| crystal | space group | system | measured | theory | remark | result |
|---|---|---|---|---|---|---|
| BaN2Ti | P4/nmm, #129 | - | - | r2SCAN meta-GGA | - | lattice constant a 3.988 Å; lattice constant c 8.039 Å; density 5.538 g/cm³; mean distance to the nearest neighbour 2.140 Å; mean distance from N to its nearest neighbour 1.956 Å |
| AuBiInNi3 | P3m1, #156 | indium-site mercury (HgIn), 1 in 6 | - | r2SCAN meta-GGA | - | lattice constant a 4.448 Å; lattice constant c 5.453 Å; mean distance from the doped site to its 11 nearest neighbours 2.838 Å; change in volume per atom 0.046 % |
| RhRu5 | - | (100)-oriented slab, about 12 Å thick ({10-11} on the underlying hexagonal axes) | - | DFT (PBEsol) | - | lattice constant a 2.689 Å; lattice constant b 9.708 Å; mean distance to the nearest neighbour 2.577 Å; height between the outermost atoms 10.38 Å |
| CFeY | P42/mmc, #131 | yttrium-site strontium (SrY), 1 in 8 | - | r2SCAN meta-GGA | - | lattice constant a 3.700 Å; lattice constant c 7.090 Å; mean distance from the doped site to its 4 nearest neighbours 2.656 Å; change in volume per atom 2.907 % |
| IrNb6W | Amm2, #38 | niobium-site tin (SnNb) (site 2 of 4), 8.33% Sn | - | r2SCAN meta-GGA | - | lattice constant a 4.566 Å; lattice constant b 6.603 Å; lattice constant c 9.181 Å; mean distance from the doped site to its 8 nearest neighbours 2.880 Å; change in volume per atom 1.454 % |
| IrNiScTi | F-43m, #216 | nickel-site cobalt (CoNi), 1 in 8 | - | r2SCAN meta-GGA | doubtful | lattice constant a 6.237 Å; mean distance from the doped site to its 8 nearest neighbours 2.697 Å; change in volume per atom 0.106 % |
| Ga2Mo2Ti | P4/mbm, #127 | - | - | r2SCAN meta-GGA | - | lattice constant a 6.691 Å; lattice constant c 3.421 Å; density 8.224 g/cm³; mean distance to the nearest neighbour 2.512 Å; shortest distance between two atoms 2.426 Å |
| LuVO4 | C2/c | Y substituting for V, 1 in 4 | - | HSE06 hybrid DFT | - | lattice constant a 5.161 Å; lattice constant c 11.00 Å; mean distance from the doped site to its 4 nearest neighbours 2.165 Å; change in volume per atom 7.217 % |
| S6Se2VW3 | Imm2, #44 | sulfur-site phosphorus (P_S) (next to 3 W), 1 in 12 | - | r²SCAN+D3(BJ) | - | lattice constant a 3.216 Å; lattice constant b 24.59 Å; lattice constant c 5.563 Å; mean distance from the doped site to its 3 nearest neighbours 2.395 Å; change in volume per atom -0.139 % |
| H6PtSr2 | Cmce, #64 | - | - | HSE06 hybrid DFT | - | lattice constant a 13.74 Å; lattice constant b 5.648 Å; lattice constant c 5.649 Å; density 5.700 g/cm³; mean distance to the nearest neighbour 2.013 Å; shortest distance between two atoms 1.652 Å |
| GeRb2Se4Zn | I-42m, #121 | selenium-site sulfur (SSe), 1 in 16 | - | HSE06 hybrid DFT | - | lattice constant a 8.341 Å; lattice constant c 6.642 Å; mean distance from the doped site to its 2 nearest neighbours 2.329 Å; change in volume per atom -0.630 % |
| ordered Sn0.125Ge0.25Si0.625 | Pmm2, #25 | - | - | r2SCAN meta-GGA | - | lattice constant a 3.979 Å; lattice constant b 3.982 Å; lattice constant c 11.30 Å |
| S2Se2TaW | Pm, #6 | - | - | r²SCAN+D3(BJ) | - | lattice constant a 5.739 Å; lattice constant b 3.312 Å; lattice constant c 12.64 Å |
| Zn3Zr | P63/mmc, #194 | zirconium-site tungsten (WZr), 1 in 6 | - | r2SCAN meta-GGA | - | lattice constant a 5.774 Å; lattice constant c 4.332 Å; mean distance from the doped site to its 12 nearest neighbours 2.758 Å; change in volume per atom -2.319 % |
| InNiO3 | R3c, #161 | nickel-site cobalt (CoNi), 1 in 8 | - | DFT (PBEsol) | - | lattice constant a 5.195 Å; lattice constant c 13.30 Å; mean distance from the doped site to its 6 nearest neighbours 1.918 Å; change in volume per atom -0.212 % |
| BiFS | Pnma, #62 | - | - | rVV10 | - | lattice constant a 6.776 Å; lattice constant b 3.981 Å; lattice constant c 8.685 Å; density 7.372 g/cm³; mean distance to the nearest neighbour 2.542 Å; mean spacing of the layers 4.342 Å |
| InZr3 | I4/mmm, #139 | zirconium-site sodium (NaZr) (site 1 of 2), 1 in 27 | - | r2SCAN meta-GGA | - | lattice constant a 4.391 Å; lattice constant c 9.340 Å; mean distance from the doped site to its 12 nearest neighbours 3.199 Å; change in volume per atom -0.117 % |
| AuZr | P4/nmm, #129 | gold-site palladium (PdAu), 1 in 16 | - | r2SCAN meta-GGA | - | lattice constant a 3.533 Å; lattice constant c 6.359 Å; mean distance from the doped site to its 14 nearest neighbours 3.117 Å; change in volume per atom -0.374 % |
| ordered PbS0.5Se0.5 | I41/amd, #141 | - | - | HSE06 hybrid DFT | - | lattice constant a 6.075 Å; lattice constant c 12.14 Å; density 7.790 g/cm³; mean distance to the nearest neighbour 2.980 Å; shortest distance between two atoms 2.960 Å |
| Y3RhPd2Sn3 | P31m | Cd substituting for Sn, 1 in 9 | - | r2SCAN meta-GGA | - | lattice constant a 7.636 Å; lattice constant c 3.815 Å; mean distance from the doped site to its 12 nearest neighbours 3.164 Å; change in volume per atom 0.028 % |
| In2Rb4S5 | P-1, #2 | sulfur-site nitrogen (NS) (site 3 of 5), 5% N | - | HSE06 hybrid DFT | - | lattice constant a 7.702 Å; lattice constant b 9.438 Å; lattice constant c 10.87 Å; mean distance from the doped site to its 2 nearest neighbours 2.176 Å; change in volume per atom -0.956 % |
| Zr6Ru5Pd | Immm | - | - | r2SCAN meta-GGA | - | lattice constant a 4.633 Å; lattice constant b 6.530 Å; lattice constant c 13.89 Å; density 9.163 g/cm³; mean distance to the nearest neighbour 2.810 Å; shortest distance between two atoms 2.801 Å |
| RuSi3Th | I4mm, #107 | silicon-site arsenic (AsSi) (4-fold site), 1 in 15 | - | r2SCAN meta-GGA | - | lattice constant a 4.251 Å; lattice constant c 9.864 Å; mean distance from the doped site to its 4 nearest neighbours 2.531 Å; change in volume per atom 0.705 % |
| cubic Hf3N4 | I-43d, #220 | - | a = 6.702 Å (powder) | r2SCAN meta-GGA | - | lattice constant a 6.706 Å |